Simulation summary

crystal & space group & method & mean atomic volume [A^3/atom] & experiment \\
\hline
BCl3 & P63/m & DFT (r2SCAN) & 27.8 & volume = 26.21 Å³/atom (diffraction) \\